DFT results

K2AgIrCl6 (P-3m1), +0.5% uniaxial strain along [1-100]; DFT (r2SCAN) (remark: without LO-TO splitting); maximum zone-center phonon frequency (no LO-TO splitting): 318 1/cm
Rb2PdTe2 (Immm); DFT (r2SCAN); theoretical VBM–CBM gap: 0.83 eV
Al7PAs4Sb2 (R3m); DFT (r2SCAN); volume per atom: 24.3 A^3/atom
BaWAs3 (C2/m); TPSS; theoretical VBM–CBM gap: 0.00 eV
Ti6GaN (R-3); MACE-MPA-0 (machine-learned potential); lowest q = 0 optical phonon frequency ν_opt (minus sign if imaginary): 94.23 1/cm
HfMn3CuZn (R3m); hybrid DFT (HSE06) (remark: without LO-TO splitting); maximum zone-center phonon frequency (no LO-TO splitting): 353 1/cm
SrLaAuSTe2 (Cmcm), under biaxial strain of -1.6% in the (001) plane; DFT-PBEsol (remark: doubtful); mean high-frequency relative permittivity: 10.56; directionally averaged long-wavelength refractive index: 3.249
AuAgAl2 (P4/mmm); EAM (force field) (remark: without LO-TO splitting); maximum zone-center phonon frequency (no LO-TO splitting): 254 1/cm
BaAg2SiSe4 (I-42m), (001) plane strained biaxially by +1.5%, remaining dimensions unchanged; hybrid DFT (HSE06); ⟨d_NN⟩: 2.550 Å; smallest first-neighbour distance of barium: 3.465 Å; largest Ba–ligand distance in the first coordination shell: 3.467 Å
MgDyAlPb2 (P3m1); HISS; theoretical VBM–CBM gap: 0.00 eV
ScAgTe2 (R3m); hybrid DFT (HSE06); theoretical VBM–CBM gap: 0.89 eV
Zr4PdAu (P4/mmm); r2SCAN+D3(BJ); volume per atom: 20.2 A^3/atom
LiIn2BiI6 (R3); vdW-DF3-opt2; volume per atom: 43.2 A^3/atom
ZnIn2PbCl6 (R3); DFT-PBEsol; stiffness matrix element C13: 21.86 GPa; stiffness matrix element C33: 20.22 GPa; stiffness matrix element C44: 6.21 GPa; polycrystalline Poisson's ratio ν (Hill average): 0.414; longitudinal wave velocity of the polycrystalline aggregate: 2.668 km/s; aggregate shear-wave velocity V_S: 1.024 km/s
AlPS4 (I222); vdW-DF-C09; volume per atom: 23.2 A^3/atom; vs experiment: AlPS4 (P222): volume = 23.99 Å³/atom (diffraction)
LaSc2Ga3 (P4/mmm); hybrid DFT (HSE06); bulk modulus: 71 GPa
AlNbO4 (I-4m2); PET-OMat-S+D3(BJ) (machine-learned potential); G_Hill: 61.56 GPa; E_VRH: 165.2 GPa; stiffness matrix element C11: 351.8 GPa; stiffness matrix element C12: 118.6 GPa; stiffness matrix element C13: 115.2 GPa; stiffness matrix element C33: 209.0 GPa
YPdP (F-43m); PET-MAD-S 1.6+D3(BJ) (machine-learned potential); lowest q = 0 optical phonon frequency ν_opt (minus sign if imaginary): 169.9 1/cm
Sr2Y3ScO8 (Pmn21); DFT-PBEsol; longitudinal wave velocity of the polycrystalline aggregate: 6.366 km/s; aggregate shear-wave velocity V_S: 3.606 km/s; Debye temperature Θ_D from the average sound velocity: 498.7 K
KVCl3 (P63/mmc); hybrid DFT (HSE06) (remark: not the ground state); mass per unit volume: 2.471 g/cm3; ⟨d_NN⟩: 2.691 Å; lattice constant a: 7.000 Å; unit-cell parameter c: 6.220 Å; average distance from the K site to its 12 nearest neighbors: 3.626 Å; vs experiment: a = 6.9, c = 5.98 Å (hexagonal, CsNiCl3 type)
ZnTe, under biaxial strain of -1.5% in the (001) plane; PET-MAD-S 1.6 (machine-learned potential); volume per atom: 28.1 A^3/atom; vs experiment: unstrained ZnTe (F-43m): volume = 28.22 Å³/atom (diffraction)
MgIrGa (I4mm), +2% biaxial strain in the (001) plane, other dimensions held; LDA (VWN); electronic density of states near the Fermi level (within about 0.2 eV): 0.484 states/eV per atom; mean magnitude of the group velocity on the Fermi surface: 3.458 10⁵ m/s
Zr4N2AsSb (P-6m2); HSE03; theoretical VBM–CBM gap: 0.00 eV
Au5SiP (P4/mmm); BLYP; electronic density of states near the Fermi level (within about 0.2 eV): 0.290 states/eV per atom